[HISS] lead(II) oxide (PbO) (P2₁2₁2₁), (100) face, 7.9 Å thin film: computed minimum direct band gap = 2.954 eV [measured: bulk PbO (P4/nmm): smallest direct gap = 2.84 eV (300 K, optical absorption)]
[PBEsol] GaSc₃O (P6₃/mmc), indium atom occupying a gallium lattice site, on 1 of 6 sublattice sites: substitutional energy = 0.18 eV
[PBEsol] AgNbHf, (100) slab, thickness ~8 Å, Li replacing the outermost Ag atoms: computed energy gap = 0.00 eV
[PBEsol] SnCd₃Te₄ (I4̄2m), antimony atom occupying a tin lattice site, on 1 of 4 sublattice sites (remark: doubtful): substitutional energy = 1.11 eV